{"compound": "monoclinic Ge3SiO8", "space_group": "C2/m", "method": "DFT-LDA", "cell volume per atom [Å³/atom]": 8.7}
{"compound": "monoclinic GeHf2O6", "space_group": "C2", "system": "+2.4% biaxial strain in the (100) plane", "method": "DFT (PBE)", "cell volume per atom [Å³/atom]": 22.3}
{"compound": "orthorhombic Pb2HfSnO6", "space_group": "Pmm2", "system": "+3.6% biaxial strain in the (001) plane", "method": "CHGNet 0.3.0 (machine-learned potential)", "cell volume per atom [Å³/atom]": 15.1}
{"compound": "trigonal Mo4Cr4CN7", "space_group": "P3m1", "system": "+0.8% biaxial strain in the (0001) plane", "method": "PET-MAD-S 1.6 (machine-learned potential)", "cell volume per atom [Å³/atom]": 9.2}
{"compound": "orthorhombic Sn2SSe", "space_group": "Pmm2", "system": "-2% biaxial strain in the (001) plane", "method": "PBE+rVV10L", "cell volume per atom [Å³/atom]": 25.5}
{"compound": "elemental silver", "expt.": "volume 17.06 Å³/atom (diffraction)", "method": "MACE-MPA-0 (machine-learned potential)", "cell volume per atom [Å³/atom]": 18.0}
{"compound": "cubic nickel germanide", "space_group": "P213", "expt.": "NiGe (Pnma): volume 13.40 Å³/atom (diffraction)", "method": "MACE-MPA-0 (machine-learned potential)", "cell volume per atom [Å³/atom]": 13.0}
{"compound": "Hg2STe", "space_group": "P-4m2", "method": "LAK", "cell volume per atom [Å³/atom]": 32.7}
{"compound": "LiMg", "space_group": "P-6m2", "system": "+0.75% biaxial strain in the (10-10) plane", "method": "DFT (PBE)", "cell volume per atom [Å³/atom]": 21.4}
{"compound": "L12 FePt3", "expt.": "volume 14.42 Å³/atom (diffraction)", "method": "EAM (force field)", "remark": "not the ground state", "cell volume per atom [Å³/atom]": 13.9}
{"compound": "NiAs-type titanium(II) sulfide", "system": "+0.75% biaxial strain in the (0001) plane", "expt.": "unstrained TiS (P63/mmc): volume 15.18 Å³/atom (diffraction)", "method": "PET-OMAD-S (machine-learned potential)", "cell volume per atom [Å³/atom]": 14.4}
{"compound": "hexagonal molybdenum mononitride", "space_group": "P63/mmc", "system": "at 12 GPa", "expt.": "MoN (P63mc) at ambient pressure: volume 10.01 Å³/atom (diffraction)", "method": "PET-OMAD-S (machine-learned potential)", "cell volume per atom [Å³/atom]": 9.5}
{"compound": "ScAlGa6O12", "space_group": "P1", "system": "+1.5% biaxial strain in the (001) plane", "method": "PET-MAD-S 1.6 (machine-learned potential)", "cell volume per atom [Å³/atom]": 10.9}
{"compound": "monoclinic MgZnSe2", "space_group": "Cm", "system": "+1.6% biaxial strain in the (100) plane", "method": "DFT (PBEsol)", "cell volume per atom [Å³/atom]": 24.6}
{"compound": "hexagonal WMoS2Se2", "space_group": "P-6m2", "system": "+3.6% biaxial strain in the (0001) plane", "method": "GFN1-xTB (tight binding)", "cell volume per atom [Å³/atom]": 19.3}
{"compound": "monoclinic NbSnS4", "space_group": "C2/m", "system": "+0.8% biaxial strain in the (100) plane", "method": "PBE+D3(BJ)", "cell volume per atom [Å³/atom]": 21.2}
{"compound": "CuNiSeTe", "space_group": "R3m", "system": "at 8 GPa", "method": "PET-MAD-S 1.6 (machine-learned potential)", "cell volume per atom [Å³/atom]": 16.6}
{"compound": "tetragonal Sr2ZrTiO6", "space_group": "P4mm", "method": "SCAN", "cell volume per atom [Å³/atom]": 13.2}
{"compound": "orthorhombic cuprous aluminum chloride", "space_group": "Cmmm", "system": "at 6 GPa", "expt.": "CuAlCl4 (Pna21) at ambient pressure: volume 25.06 Å³/atom (293 K, diffraction)", "method": "CHGNet 0.3.0 (machine-learned potential)", "cell volume per atom [Å³/atom]": 18.9}
{"compound": "InTaN2O", "space_group": "C2/m", "method": "DFT (PBEsol)", "cell volume per atom [Å³/atom]": 12.1}
{"compound": "PbSrHf2O6", "space_group": "P4mm", "method": "DFT (r2SCAN)", "cell volume per atom [Å³/atom]": 14.1}
{"compound": "B2 MnRh", "system": "-2% biaxial strain in the (001) plane", "expt.": "unstrained MnRh (Pm-3m): volume 14.20 Å³/atom (diffraction)", "method": "MACE-MPA-0 (machine-learned potential)", "cell volume per atom [Å³/atom]": 14.0}
{"compound": "monoclinic FeCo4", "space_group": "C2/m", "system": "+2% uniaxial strain along [100]", "method": "PET-OMat-S (machine-learned potential)", "cell volume per atom [Å³/atom]": 11.2}
{"compound": "cubic CoAl3", "space_group": "Pm-3m", "system": "+2.4% uniaxial strain along [111]", "method": "DFT-LDA", "cell volume per atom [Å³/atom]": 13.0}
{"compound": "trigonal Hf4ZrS2Se8", "space_group": "P-3m1", "system": "at 3 GPa", "method": "PBE+D3(BJ)", "cell volume per atom [Å³/atom]": 22.1}
{"compound": "tetragonal Co6FeNi7", "space_group": "P4/mmm", "method": "PET-OMat-S (machine-learned potential)", "cell volume per atom [Å³/atom]": 11.1}
{"compound": "As2OTe2", "space_group": "P4/nmm", "system": "at 2 GPa", "method": "PBE+D3(BJ)", "cell volume per atom [Å³/atom]": 21.2}
{"compound": "tetragonal La2NiAlO6", "space_group": "P4/mmm", "method": "DFT (PBEsol)", "cell volume per atom [Å³/atom]": 10.8}
{"compound": "monoclinic sodium aluminum molybdate", "space_group": "P2", "expt.": "NaAlMo2O8 (C2/c): volume 14.07 Å³/atom (diffraction)", "method": "PET-MAD-S 1.6 (machine-learned potential)", "cell volume per atom [Å³/atom]": 10.9}
{"compound": "Na2MnCl4", "space_group": "Pbam", "system": "no spin", "expt.": "Na2MnCl4 (Pbam): volume 22.66 Å³/atom (diffraction)", "method": "RPBE", "cell volume per atom [Å³/atom]": 22.6}
{"compound": "cubic cobalt triantimonide", "space_group": "Im-3", "system": "+1.5% uniaxial strain along [111]", "expt.": "unstrained CoSb3 (Im-3): volume 23.69 Å³/atom (diffraction)", "method": "DFT (r2SCAN)", "cell volume per atom [Å³/atom]": 23.4}
{"compound": "monoclinic ScYSi2O7", "space_group": "C2", "method": "DFT (PBE)", "cell volume per atom [Å³/atom]": 12.4}